DFT results

| Formula | Symmetry | System | Functional | Remark | Result | experiment |
|---|---|---|---|---|---|---|
| ZnTi2Zr3(110) | P4/mmm | 8.6 Å thick film | DFT (r2SCAN) | - | surface formation energy 1.6 J/m^2 | - |
| CeSeH | P63/mmc | - | DFT (r2SCAN) | - | largest local spin magnetic moment μ_spin 0.962 μ_B | - |
| MgHf4N5 | - | (001) film, about 9 Å thick ({100} on the underlying cubic axes), with Cd for the outermost Mg | DFT-PBEsol | - | workfunction 3.8 eV | - |
| Ga7P3As4 | R3m | - | DFT-PBEsol | - | C13 35.56 GPa; C33 156.3 GPa; C44 41.71 GPa; VRH Poisson's ratio 0.242; empirically predicted hardness HV 7.120 GPa | - |
| VPO4F | C2/c | - | Hartree-Fock | - | largest local spin magnetic moment μ_spin 1.004 μ_B | - |
| Al5P2Sb3(100) | I-4m2 | 4.2 Å thick film | mBEEF | - | ionization potential 5.4 eV | - |
| La6In2N | - | (111) film, about 12 Å thick (on the ordered crystal's own axes) | HSE03 | doubtful: this k-mesh is coarse for a metal | workfunction 3.1 eV | - |
| ScSbO4(001) | P21/c | 7.9 Å thick film | HISS | - | computed band gap Eg 4.7 eV | - |
| B2 InYb | - | - | DFT (r2SCAN) | - | average volume per atom 27 A^3/atom | volume 27.60 Å³/atom (diffraction) |
| PoHgSe2 | C2/m | 2D form, 2L | r2SCAN+D3(BJ) | - | mh* (harmonic average over directions) 0.383 m_0 | - |
| orthorhombic Al6Mn | - | point defect Ni(Mn), 1 out of 4 | DFT-PBEsol | doubtful: the average over energy may be far from the value at the Fermi level itself, and can even change the other way | DOS within ~0.4 eV of EF 0.330 states/eV per atom | - |
| CaSrRb2As2 | P-4m2 | point defect Sb(As), 1 out of 8 | AM05 | - | computed largest energy gap near the Fermi level 1.070 eV; computed HOMO-LUMO gap 1.070 eV | - |